Calculated properties

Within DFT-HSE06, CdPbO₂ (P4mm) is found to have a theoretical minimum direct band gap of 2.865 eV.

fluorite CaF₂ was studied in PBE+D3(BJ), where its theoretical minimum direct band gap equals 7.509 eV. As measured, it has a smallest direct gap of 12.1 eV (far-UV reflectance).

Ti₂N₂O (Cmc2₁) (-2% [001] uniaxial strain) was studied in DFT-PBE, where its theoretical minimum direct band gap equals 2.172 eV.

Within LAK, La₃NbO₇ (Cmmm) is found to have a theoretical minimum direct band gap of 3.570 eV.

Within PBE+D3(BJ), WMoSe2Te2 (P-6m2) (-1.5% biaxial strain in the (0001) plane) is found to have a theoretical minimum direct band gap of 0.725 eV.

Within PBE0@PBE, InB₂N₃ (Cmc2₁) ((100)-plane biaxial strain: +1.5%) is found to have a theoretical minimum direct band gap of 2.348 eV.

Within DFT (LDA), ZnSnO2 (Pmm2) is found to have a theoretical minimum direct band gap of 1.288 eV.

wurtzite InN was studied in DFT-HSE06, where its theoretical minimum direct band gap equals 0.718 eV. In the lab, InN (P63mc) shows a band gap of 0.7 eV (300 K, direct).

Within DFT-PBE, HfWO₅ (Cm) ((100)-plane biaxial strain: -0.5%) is found to have a theoretical minimum direct band gap of 0.918 eV.

Within DFT-HSE06, ordered Sn₀.₆₂₅Si₀.₃₇₅ (P4̄3m) is found to have a theoretical minimum direct band gap of 0.260 eV.

ordered Mg₀.₅Cd₀.₅Se₀.₂₅Te₀.₇₅ (Cm) (-0.8% [001] uniaxial strain) was studied in LAK, where its theoretical minimum direct band gap equals 1.979 eV.

ZrSnS₄ (P4̄m2) was studied in LAK (remark: doubtful: the gap is so narrow that the bands may be crossed or inverted), where its theoretical minimum direct band gap equals 0.105 eV.

Ge₂N₂O (Cmc2₁) (-1.5% [001] uniaxial strain) was studied in PBE0@PBE, where its theoretical minimum direct band gap equals 5.255 eV.

Within PBE0@PBE, K₂TeOF₄ (Cmcm) is found to have a theoretical minimum direct band gap of 7.405 eV.

Na₂ZnBr₄ (Pnma) ((001)-plane biaxial strain: -1.6%) was studied in DFT-PBEsol, where its theoretical minimum direct band gap equals 3.712 eV.

ordered Sn₀.₇₅Si₀.₂₅O₂ (C2/m) was studied in DFT-r2SCAN, where its theoretical minimum direct band gap equals 2.046 eV.

Within GLLB-SC, ordered Si₀.₂₅Ge₀.₇₅O₂ (Immm) (+3% biaxial strain in (001), no Poisson relaxation) is found to have a theoretical minimum direct band gap of 3.342 eV.

Within DFT (LDA), Ge2SiN4 (Cc) (+3% biaxial strain in the (100) plane, other dimensions held) is found to have a theoretical minimum direct band gap of 2.027 eV.

Within HSE06@PBE, GaAlO3 (R3) (+0.75% biaxial strain in the (0001) plane) is found to have a theoretical minimum direct band gap of 5.189 eV. As measured, GaAlO3 (alloy, R-3c) has a band gap of 6.45 eV (film, XPS energy-loss onset).

InScN2 (P-4m2) (on the lattice of GaScN2) was studied in DFT-PBE, where its theoretical minimum direct band gap equals 2.538 eV.

Within GW (G0W0@PBE), GeSi₅ (P3m1) (external pressure of 3 GPa) is found to have a theoretical minimum direct band gap of 2.003 eV.

Within DFT-PBEsol, ordered Ba₀.₅Sr₀.₅ZrO₃ (Cmmm) is found to have a theoretical minimum direct band gap of 3.311 eV.

BaLaGaO₄ (I4mm) was studied in DFT-PBEsol, where its theoretical minimum direct band gap equals 3.165 eV.

ordered Ge₀.₂₅Si₀.₇₅O₂ (P3) (uniaxially strained by +1.6% along [0001], zero transverse strain) was studied in HSE06+D3(BJ), where its theoretical minimum direct band gap equals 6.600 eV.